Crystal	Symmetry	Case	Method	Result	lab value
NiRu	P4/mmm	-	PET-OMat-S (machine-learned potential)	volume 12.3 Å³ per atom	-
wolfram	Im-3m	-2% biaxial strain in the (111) plane	DFT (PBEsol)	resistivity at 300 K 4.8 μΩ cm	unstrained W (Im-3m): resistivity = 5.5 μΩ cm (bulk value)
antifluorite Rb2O	Fm-3m	-	DFT (PBEsol)	volume 24.9 Å³ per atom	volume = 25.52 Å³/atom (diffraction)
GaBAs2	R3m	+3% uniaxial strain along [0001]	PET-OMat-S (machine-learned potential)	energy relative to the unstrained cell 8.582 meV/atom; uniaxial stress, positive in tension 4.960 GPa	-
B3Sb2As	Imm2	-	DFT (PBE)	calculated band gap 0.73 eV	-
scandium(III) chloride	Pm-3m	-	DFT (PBEsol)	volume 29.8 Å³ per atom	ScCl3 (R-3): volume = 26.11 Å³/atom (293 K, diffraction)
Mo2IrCu	P4mm	-	DFT (PBEsol)	lowest optical phonon at the zone centre (negative if imaginary) 45.59 cm⁻¹	-
MoTaC2	R3m	-	DFT (PBE)	density of states within about 0.2 eV of the Fermi level 0.630 states/eV per atom; mean Fermi velocity 3.697 10⁵ m/s	-
CuInS2	R-3m	-	DFT (PBEsol)	shear modulus (Hill average) 12.62 GPa; Young's modulus (Hill average) 35.54 GPa; elastic constant C11 78.29 GPa; elastic constant C12 34.92 GPa; elastic constant C13 52.58 GPa	-
half-Heusler ZrNiGe	F-43m	-	DFT (PBEsol)	calculated band gap 0.70 eV	-
SrMg2N2	P-3m1	-	PET-MAD-S 1.6 (machine-learned potential)	volume 14.4 Å³ per atom	-
Ti2RuAl	P3m1	-	PBE+rVV10L	volume 15.8 Å³ per atom	-
hexagonal vanadium diboride	-	-	DFT (PBEsol)	elastic Debye temperature 1162 K	Debye temperature = 693 K (calorimetric, low-temperature heat capacity)
B2 PdCu	Pm-3m	-1.5% biaxial strain in the (110) plane	DFT (r2SCAN)	volume 13.0 Å³ per atom	unstrained PdCu (Pm-3m): volume = 13.34 Å³/atom (diffraction)
PtRhCu2	I-4m2	-	DFT (PBEsol)	elastic constant C12 201.2 GPa; elastic constant C13 195.6 GPa; elastic constant C33 293.4 GPa; elastic constant C44 111.0 GPa; largest spin moment on one atom 0.204 μB; Drude plasma energy (mean over directions) 4.009 eV	-
2H-tin(IV) sulfide	P-3m1	+1.5% biaxial strain in the (0001) plane	r²SCAN+rVV10	mean electron effective mass 0.43 electron masses	-